Computed values

Crystal & Space group & Case & Functional & Remark & Result & experimental value \\
\hline
Sc$_3$Zn$_2$InO$_8$ & Cm, #8 & neutral Zn vacancy ($\mathrm{V_{Zn}}$) (site 1 of 2), 28-atom supercell & r²SCAN & - & theoretical largest spacing between adjacent energy levels near the Fermi level 2.695 eV; theoretical HOMO-LUMO gap 0.382 eV & - \\
AlVC$_2$ & P6$_3$mc, #186 & N-for-C substitution ($\mathrm{N_{C}}$) (next to 1 Al and 3 V), 6.25% N-doped & revTPSS & doubtful & theoretical largest spacing between adjacent energy levels near the Fermi level 0.472 eV & - \\
ordered Mo$_{0.25}$W$_{0.75}$S$_2$ & Imm2, #44 & neutral W vacancy ($\mathrm{V_{W}}$) (site 2 of 2), 24-atom supercell & HSEsol & - & theoretical largest spacing between adjacent energy levels near the Fermi level 0.363 eV; theoretical HOMO-LUMO gap 0.363 eV & Mo0.25W0.75S2 (alloy, P63/mmc): optical gap 1.9 eV (1 layer, reflectance contrast at room temperature) \\
ordered GaSe$_{0.5}$S$_{0.5}$ & - & ultrathin sheet & GGA-PBE & - & theoretical largest spacing between adjacent energy levels near the Fermi level 2.013 eV; theoretical HOMO-LUMO gap 2.013 eV & - \\
Y2Sc3N5 & C2/m & neutral N vacancy (next to 2 Sc and 4 Y), 30-atom cell & GGA-PBEsol & - & theoretical largest spacing between adjacent energy levels near the Fermi level 0.248 eV; theoretical HOMO-LUMO gap 0.000 eV & - \\
K$_4$PtGeF$_{12}$ & P$\bar{3}$m1, #164 & neutral K vacancy ($\mathrm{V_{K}}$) (site 2 of 2), 36-atom supercell & GGA-PBEsol & - & theoretical largest spacing between adjacent energy levels near the Fermi level 2.619 eV; theoretical HOMO-LUMO gap 0.000 eV & - \\
Ga2AlP2As & P3m1 & neutral Al-on-Ga antisite (next to 3 As and 1 P), 24-atom cell & rSCAN & - & theoretical largest spacing between adjacent energy levels near the Fermi level 1.650 eV; theoretical HOMO-LUMO gap 1.650 eV & - \\
ordered Ge$_{0.7}$Si$_{0.3}$ & R3m, #160 & - & HSE & - & theoretical largest spacing between adjacent energy levels near the Fermi level 1.038 eV; theoretical HOMO-LUMO gap 1.038 eV & - \\
In3GaSe3S & P3m1 & - & LDA & - & theoretical largest spacing between adjacent energy levels near the Fermi level 0.282 eV; theoretical HOMO-LUMO gap 0.282 eV & - \\
MgGa$_2$GeN$_4$ & Pmm2, #25 & neutral Ge-on-Ga antisite ($\mathrm{Ge_{Ga}}$), 32-atom supercell & GGA-PBEsol & - & theoretical largest spacing between adjacent energy levels near the Fermi level 0.908 eV; theoretical HOMO-LUMO gap 0.000 eV & - \\
AsBrMg2 & #160 & - & HSE06+D3(BJ) & - & theoretical largest spacing between adjacent energy levels near the Fermi level 0.816 eV; theoretical HOMO-LUMO gap 0.816 eV & - \\
ordered Sn$_{0.5}$Ge$_{0.5}$O$_2$ & Cmmm, #65 & neutral O vacancy ($\mathrm{V_{O}}$) (next to 1 Ge and 2 Sn), 24-atom supercell & HSE & doubtful & theoretical largest spacing between adjacent energy levels near the Fermi level 2.418 eV & - \\
Ba2SnTiO6 & Amm2 & neutral Ti-on-Ba antisite, 30-atom cell & HSEsol & doubtful: the moment doesn't fit the electron count, so bands are partly filled on this k-mesh & theoretical largest spacing between adjacent energy levels near the Fermi level 1.646 eV; theoretical HOMO-LUMO gap 0.000 eV; net μ$_{spin}$ per cell 1.25 Bohr magnetons; highest spin magnetic moment among all atomic sites 0.645 Bohr magnetons & - \\
Sb$_3$V$_3$N$_8$ & R3, #146 & - & GGA-PBEsol & - & theoretical largest spacing between adjacent energy levels near the Fermi level 0.992 eV; theoretical HOMO-LUMO gap 0.992 eV & - \\
ordered W$_{0.25}$Mo$_{0.75}$S$_2$ & P$\bar{6}$m2, #187 & Se-for-S substitution ($\mathrm{Se_{S}}$) (site 1 of 4), 1 out of 24 & rVV10 & - & theoretical largest spacing between adjacent energy levels near the Fermi level 0.753 eV; theoretical HOMO-LUMO gap 0.753 eV & - \\
ordered AlAs$_{0.75}$P$_{0.25}$ & P$\bar{4}$3m, #215 & Pb-for-Al substitution ($\mathrm{Pb_{Al}}$), 1 out of 16 & r²SCAN+D3(BJ) & - & theoretical largest spacing between adjacent energy levels near the Fermi level 0.950 eV; theoretical HOMO-LUMO gap 0.000 eV & - \\
cubic diamond (carbon) & - & substitutional Si impurity ($\mathrm{Si_{C}}$), 1 out of 54 & HSE06@PBE & - & theoretical largest spacing between adjacent energy levels near the Fermi level 4.896 eV; theoretical HOMO-LUMO gap 4.896 eV & undoped C (diamond, Fd-3m): band gap 5.4 eV (298 K) \\
SnGeSi$_2$O$_8$ & Cmm2, #35 & neutral Sn-on-Si antisite ($\mathrm{Sn_{Si}}$) (site 1 of 2), 24-atom supercell & HSE06@PBE & - & theoretical largest spacing between adjacent energy levels near the Fermi level 4.634 eV; theoretical HOMO-LUMO gap 4.634 eV & - \\
SrCu2S2 & I4/mmm & neutral H interstitial, 45-atom cell & HSE & - & theoretical largest spacing between adjacent energy levels near the Fermi level 0.823 eV; theoretical HOMO-LUMO gap 0.823 eV; net μ$_{spin}$ per cell 0.993 Bohr magnetons; highest spin magnetic moment among all atomic sites 0.133 Bohr magnetons & - \\
ordered WS$_{1.5}$Se$_{0.5}$ & P3m1, #156 & neutral S vacancy ($\mathrm{V_{S}}$) (site 1 of 3), 24-atom supercell & HSE06@PBE & - & theoretical largest spacing between adjacent energy levels near the Fermi level 1.071 eV; theoretical HOMO-LUMO gap 1.071 eV & - \\
chalcopyrite BeSnAs$_2$ & - & - & r²SCANh & - & theoretical largest spacing between adjacent energy levels near the Fermi level 1.449 eV; theoretical HOMO-LUMO gap 1.449 eV & - \\
beta-germanium nitride & - & - & PBE0 & - & theoretical largest spacing between adjacent energy levels near the Fermi level 3.979 eV; theoretical HOMO-LUMO gap 3.979 eV & - \\
TiSiN$_2$O & Cc, #9 & - & HSE & - & theoretical largest spacing between adjacent energy levels near the Fermi level 3.811 eV; theoretical HOMO-LUMO gap 3.811 eV & - \\
Mg3ZnS4 & P-6m2 & In substituting for Zn, 1 in 4 & HSEsol & - & theoretical largest spacing between adjacent energy levels near the Fermi level 1.675 eV; theoretical HOMO-LUMO gap 0.000 eV & - \\